First-principles data

Within r2SCAN+U, an interstitial hydrogen atom (H_i) in BeCr2O4 [Pnma] is found to have a binding energy of one added H atom of -2.11 eV, a volume that one added H atom takes up of 7.7 Å³ and a change of the cell's net moment with one H atom added of 1 μB. Ba8Ta16PoO24(PO3)(PO4)15 [R3] was studied in r²SCAN, where its density equals 5.53 g/cm³, its energy above competing phases equals 19 meV/atom and its cohesive energy equals 6.41 eV/atom. Within r²SCAN, BaBeSiO2F4 [P21] is found to have a density of 3.67 g/cm³ and an energy above competing phases of 41 meV/atom. Within r2SCAN+D4, CuGa2O3(OH) [P21/c] is found to have a magnetic moment of 0.00 μB/atom. Within HSE06, ordered CdTe0.25Se0.75 [I-42m] is found to have a volume of 30.4 Å³/atom. Ta5H4S2 [I4/mmm] was studied in r²SCAN, where its density equals 12.57 g/cm³, its cohesive energy equals 5.36 eV/atom and its states at Fermi level equals 0.413 per eV per atom. Mn5Co4Au4Sn [Cmmm] was studied in r²SCAN, where its volume equals 14.4 Å³/atom. Li6Cu4Zn4BeSi5S20 [I-4] was studied in r²SCAN, where its magnetic moment equals 0.00 μB/atom. Within GGA-PBEsol, the (0 0 1) facet of ZnTa3S6 [P21/m] is found to have a work function of 4.34 eV. Sr3SnF2 [Cmcm] was studied in r2SCAN+rVV10, where its magnetic moment equals 0.00 μB/atom. The (0 0 1) facet of Ta2RuAu [Pmma] was studied in r²SCAN, where its adsorption energy of whole H2O in r2SCAN equals -0.68 eV. Hf3Ta3N8 [P-6] was studied in r²SCAN, where its bulk modulus equals 208 GPa. Within PBEsol ΔSCF, scaled to measurement, olivine-type Ca2SiS4 is found to have an estimated energy of Ce³⁺'s lowest 4f-5d absorption of 2.79 eV. The (3-1-21) facet of Ba8Pt3Bi3 [R3] was studied in r2SCAN+rVV10, where its surface energy equals 0.57 J/m2. Within HSE06, Cu8Mo3SO19F [Pm] is found to have a computed band gap of 0.62 eV. ScMo3N6 [P63/mcm] was studied in r²SCAN, where its shear modulus equals 194 GPa and its Young's modulus equals 476 GPa. Within r²SCAN, the (01-15) facet of Ba3GeO [R-3] is found to have a surface energy of 0.24 J/m2. Mg2InTaO6 [R3] (ion: Cu, by: interstitial, directions: 1) was studied in r2SCAN (on a learned potential's structures, which DFT didn't relax again where its forces were small, with any size correction from that potential's own relaxations), where its migration barrier for interstitial Cu along the easiest path equals 0.96 eV. CaHf7S12 [C2] was studied in r²SCAN, where its magnetic moment equals 0.00 μB/atom. Gd8Si4O19 [P1] was studied in r²SCAN (remark: the magnetic order is undecided), where its magnetic moment equals 0.00 μB/atom. LiVO3 [R-3] was studied in r2SCAN+U, where its volume equals 9.7 Å³/atom. The (1 1 2) facet of Cs8PdI6 [I4/mmm] was studied in r2SCAN+rVV10, where its surface energy equals 0.26 J/m2. fct FePt was studied in r²SCAN, where its shear modulus equals 89 GPa and its Young's modulus equals 234 GPa. Pd6B [C2/c] was studied in r2SCAN+rVV10, where its magnetic moment equals 0.00 μB/atom.